Calculated properties

Crystal; Space group; System; Functional; Remark; Result; expt.
monoclinic Ba3Ta2Se9; P21/c, #14; -; PBE; -; volume 30 Å^3/atom; volume 28.37 Å³/atom (273 K, diffraction)
zinc-blende BP; -; cell and ions relaxed in r2SCAN+rVV10; r²SCAN; -; electronic dielectric constant 8.74; electronic permittivity 8.2 (zinc-blende)
orthorhombic Ba3GeS5; Pnma, #62; cell and ions relaxed in r2SCAN+rVV10; G₀W₀@r²SCAN, plus r²SCAN's shift by spin-orbit coupling; -; calculated band-gap energy 3.8 eV; band gap 3.0 eV (orthorhombic, single crystal)
orthorhombic AgNbO3; Pbcm, #57; r2SCAN-optimized structure; G₀W₀@r²SCAN, plus r²SCAN's shift by spin-orbit coupling; -; calculated band-gap energy 3.2 eV; band gap 2.8 eV (polycrystal, UV-vis absorption)
Gd3Ga5O12; Ia-3d; -; BLYP; -; compression modulus 141 GPa; bulk modulus 171 GPa (garnet)
monoclinic CuP2; P21/c, #14; -; LDA; -; calculated E_g^dir 0.79 eV; -
olivine LiFePO4; -; -; rev-vdW-DF2; -; spin magnetic moment of Fe 3.29 μ_B; ordered moment 4.09 μB (olivine, orthorhombic, for Fe, quoted from earlier work)
zinc-blende CuCl; F-43m; -; rev-vdW-DF2; -; volume 19 Å^3/atom; volume 19.90 Å³/atom (diffraction)
brucite Mg(OH)2; -; -; HSE06; -; formation enthalpy -1.8 eV atom⁻¹; formation enthalpy -924.66 kJ/mol (298 K)
delafossite CoPdO2; R-3m; -; revPBE; -; formation enthalpy -0.7 eV atom⁻¹; -
D03 Fe3Ga; Fm-3m; -; PBE; -; net magnetization 1.5 μ_B/atom; -
tetragonal Ba4Ga4SnSe12; P-421c, #114; -; PBE; -; calculated band-gap energy 1.3 eV; band gap 2.16 eV (tetragonal)
Fe2MnGa; Fm-3m; -; PBE+D3; -; "spin magnetic moment of Fe 0.00 μ_B; spin magnetic moment of Mn 2.23 μ_B"; -
orthorhombic GdSi; Pnma, #62; -; rev-vdW-DF2; -; volume 22 Å^3/atom; volume 22.12 Å³/atom (diffraction)
cubic CaB6; Pm-3m, #221; -; HSE06+D3; -; "elastic tensor component C33 480 GPa; elastic tensor component C44 45.3 GPa; elastic tensor component C66 45.3 GPa"; -
perovskite NdScO3; -; r2SCAN-optimized structure; an optimally tuned hybrid; 4f levels left out; calculated E_g^dir 6.75 eV; NdScO3 (Pnma): band gap 5.52 eV (film, ellipsometry)
trigonal BaCu2GeS4; P3121, #152; -; SCAN; -; volume 22 Å^3/atom; BaCu2GeS4 (P31): volume 21.65 Å³/atom (diffraction)
alpha-GeSe; Pnma; -; PBE; -; volume 25 Å^3/atom; volume 22.91 Å³/atom (diffraction)
cubic Eu3S4; I-43d, #220; -; optB86b-vdW; -; volume 22 Å^3/atom; volume 22.14 Å³/atom (diffraction)
inverse spinel Fe2TiO4; Imma, #74; -; PBE; -; "aggregate shear modulus 42.3 GPa; tensile modulus (isotropic) 117 GPa; orientation-averaged Poisson's ratio 0.379"; -
orthorhombic GdNi; Cmcm, #63; -; PBE0; -; formation enthalpy -0.3 eV atom⁻¹; formation enthalpy -0.314 eV/atom (powder, direct synthesis calorimetry)
Pb3Bi(PO4)3; Cc; -; r²SCAN+D3; -; formation enthalpy -2.1 eV atom⁻¹; -
orthorhombic IrS2; Pnma, #62; -; vdW-DF2; -; formation enthalpy -0.4 eV atom⁻¹; formation enthalpy -138 kJ/mol, or -0.4768 eV/atom
cubic Cs2AgBiBr6; -; -; revTPSS; -; lattice constant a 11.352 angstrom; a = 11.271 Å
sillenite Bi12GeO20; -; -; PBEsol; -; formation enthalpy -1.3 eV atom⁻¹; -
orthorhombic YTiO3; -; -; r²SCAN+D3; -; net magnetization 0.2 μ_B/atom; saturation moment per atom 0.168 μB (orthorhombic GdFeO3-type perovskite, single crystal, 5 K, SQUID magnetometry)
C15 Laves phase CeIr2; -; -; vdW-DF3-opt2; -; formation enthalpy -0.8 eV atom⁻¹; -
orthorhombic Cs2SO4; Pnma, #62; -; PBE; without LO-TO splitting; highest Γ-point phonon frequency 1085 1/cm; -
rhombohedral As; -; -; PBE; -; "lattice constant a 3.807 angstrom; c-axis length 10.869 angstrom"; a = 3.76, c = 10.548 Å (trigonal)
defect chalcopyrite HgIn2Te4; -; -; PBE+D3; -; volume 35 Å^3/atom; volume 33.81 Å³/atom (diffraction)
tetragonal SrFe2As2; I4/mmm, #139; -; revTPSS; -; formation enthalpy -0.6 eV atom⁻¹; -
monoclinic WO2; P21/c, #14; -; vdW-DF2; -; calculated band-gap energy 0.0 eV; -